First-principles data

| crystal | space group | system | experiment | method | result |
|---|---|---|---|---|---|
| LaCo3 | R-3m | - | - | r2SCAN | density 7.24 g/cm^3; E$_{coh}$ 4.56 eV/atom; density of states at the Fermi level 0.806 per eV per atom |
| Hf1 Lu1 O6 Sb1 | P321 | - | - | r2SCANh | average volume per atom 12.6 Å³/atom |
| Ge1 Li1 Rh1 | P4/nmm | - | - | r2SCAN | magnetization M 0.00 Bohr magnetons per atom |
| Fe1 Na3 O8 P2 | C2/c | - | - | r2SCAN+U | density 3.31 g/cm^3; energy above the convex hull of competing phases -15 meV per atom |
| alpha-LiAlSiO$_4$ | R3 | - | - | DD-r2SCANH | energy by which the lowest direct gap exceeds the band gap with the DD-r2SCANH functional 0.11 eV |
| Fr2 Ge1 Hg1 Te4 | I-42m | - | - | r2SCAN+rVV10 | bulk elastic modulus 19 GPa |
| F12 Fe2 Mn3 | P2 | - | - | r2SCAN+U | E$_{form}$ -2.78 eV/atom |
| raspite (PbWO4) | P21/c | - | optical gap = 3.75 eV (6 K, exciton band from reflectance with Kramers-Kronig analysis) | an optimally tuned hybrid with spin-orbit coupling | theoretical electronic band gap 4.23 eV |
| K2HfF6 | P-3m1 | - | - | r2SCAN | E$_{form}$ -3.69 eV/atom |
| B8 Ni7 | Immm | - | - | PBE | density 6.85 g/cm^3; energy above the convex hull of competing phases 72 meV per atom; E$_{coh}$ 5.71 eV/atom; density of states at the Fermi level 0.37 per eV per atom |
| B1 Co1 Fe3 Gd1 | P6/mmm | - | - | r2SCAN | max. atomic moment 7.32 μB; saturation magnetization 0.15 T; absolute spin polarisation at the Fermi level 30 %; energy by which FM order is favored over the best competing order -83 meV per magnetic atom |
| Ho5In3 | I422 | - | - | r2SCAN | density 8.67 g/cm^3; energy above the convex hull of competing phases 42 meV per atom; density of states at the Fermi level 0.76 per eV per atom |
| Ge1 Na1 Ni2 O6 | C2/m | compare: mixture | - | RPBE against the same mixture | RPBE energy relative to the mixture of competing phases -34 meV per atom |
| Ba3Cu2Cd2Sb4 | P-3m1 | - | - | r2SCAN+rVV10 | magnetization M 0.00 Bohr magnetons per atom |
| Hg2 O4 W1 | Pc | - | - | r2SCAN+U | theoretical electronic band gap 2.44 eV |
| Cu1 F7 Ga1 Na2 | Imma | - | - | r2SCAN | average volume per atom 12.3 Å³/atom |
| Co1 In4 Sr1 Zn1 | P4/mmm | - | - | r2SCAN | max. atomic moment 1.15 μB; saturation magnetization 0.00 T; absolute spin polarisation at the Fermi level 0.0 %; energy by which FM order is favored over the best competing order -19 meV per magnetic atom |
| Cr3 V1 (111) | Fm-3m | - | - | r2SCAN | surface energy γ 2.90 J m⁻² |
| F6 K3 Y1 | Fm-3m | - | - | HSE06 | theoretical electronic band gap 7.88 eV |
| MnSnF4 | I41md | - | - | PBE, unrelaxed | mean altermagnetic band splitting calculated with PBE 0.054 eV; maximum altermagnetic spin splitting (PBE) 0.26 eV; highest magnetic moment on any atomic site at the PBE level 4.21 μB |
| CuGaSiSe4 | I-4 | - | - | r2SCAN+rVV10 | G-modulus 28 GPa; Young's modulus of elasticity 70 GPa |
| Ba2PtO2 | R-3m | - | - | HSE06 | average volume per atom 24.0 Å³/atom |
| LiCoAsO4 | Cmcm | - | - | r2SCAN+U | theoretical electronic band gap 3.12 eV |
| KCaSb | P4/nmm | - | - | r2SCAN | density 2.85 g/cm^3; energy above the convex hull of competing phases -77 meV per atom; E$_{coh}$ 2.82 eV/atom |